| Compound | Space group | Case | experiment | Theory | Remark | Result |
|---|---|---|---|---|---|---|
| AgZrIO6 | P312 | - | - | HSE06+D3 | - | computed E_g^dir 2.39 eV; volumetric mass density 5.50 g cm⁻³; energy relative to competing phases 278 meV atom⁻¹ |
| LiSrSeI | P63mc, no. 186 | - | - | PBE | - | atomic volume 32.5 Å3/atom |
| iron dioxide | I41/amd, no. 141 | - | - | r2SCAN+U | - | ΔH_f -1.13 eV/atom |
| KLaHf2S6 | Cm, no. 8 | - | - | r2SCAN | - | ΔH_f -1.94 eV/atom |
| MnV2Cl6 | Pnn2, no. 34 | - | - | r2SCAN+U+rVV10 | - | maximum local magnetic moment 4.50 μB; magnetization 0.30 T; ferromagnetic stabilization energy relative to the lowest competing magnetic order -87 meV per magnetic atom |
| AgCuS4 | P2/m | - | - | r2SCAN+rVV10 | - | ΔH_f -0.14 eV/atom |
| vanadium(III) chloride | Fddd, no. 70 | - | VCl3 (R-3): volume = 22.62 Å³/atom (diffraction) | r2SCAN+U+rVV10 | - | atomic volume 23.1 Å3/atom |
| full-Heusler TiMnRh2 | - | no spin | - | r2SCAN | - | volumetric mass density 9.43 g cm⁻³; cohesive energy E_c 4.70 eV/atom; total DOS at the Fermi energy 3.375 per eV per atom |
| Co2AlB2 | Cmmm, no. 65 | - | - | PBE | - | magnetization M 0.08 μ_B/atom |
| BaZnBr4 | I-42m | - | - | r2SCAN+rVV10 | - | atomic volume 33.7 Å3/atom |
| ErMgF5 | Immm | - | - | HSE06 | 4f levels left out | computed band-gap energy 9.86 eV |
| Y2Ni2In | Cmmm, no. 65 | - | - | r2SCAN | - | computed band-gap energy 0.00 eV |
| alpha-LiMgP | - | - | - | r2SCAN | - | ΔH_f -0.90 eV/atom |
| TiNbO2 | R-3m, no. 166 | - | - | r2SCAN | - | magnetization M 0.03 μ_B/atom |
| Hf8Pd11 | P4mm, no. 99 | - | - | r2SCAN | - | ΔH_f -0.66 eV/atom |
| CuInTeS | I212121, no. 24 | - | - | HSE06 | - | computed E_g^dir 0.81 eV |
| Bi2TcO5 | C2/c, no. 15 | - | - | r2SCAN | - | ΔH_f -1.43 eV/atom |
| Fe3(HPO4)(H2PO4)(OH)6 | Cm, no. 8 | - | - | r2SCAN+U+rVV10 | - | atomic volume 9.2 Å3/atom |
| CsCuHfS3 | Cmcm, no. 63 | - | band gap = 1.7 eV (powder, diffuse reflectance) | r2SCAN+rVV10 | - | computed band-gap energy 0.97 eV |
| EuB2O4 | Pbcn | - | volume = 12.34 Å³/atom (diffraction) | r2SCAN | - | atomic volume 12.2 Å3/atom |
| BiZrF7 | P21, no. 4 | - | - | r2SCAN | - | volumetric mass density 4.85 g cm⁻³; energy relative to competing phases 26 meV atom⁻¹; cohesive energy E_c 4.95 eV/atom |
| KCaAs | P-6m2, no. 187 | - | - | r2SCAN+rVV10 | - | volumetric mass density 2.39 g cm⁻³; cohesive energy E_c 2.83 eV/atom |
| hieratite (potassium silicofluoride) | - | - | volume = 14.95 Å³/atom (298 K, diffraction) | HSE06 | - | atomic volume 15.3 Å3/atom |
| CaNi5Si3 | Cm, no. 8 | - | - | r2SCAN | - | magnetization M 0.00 μ_B/atom |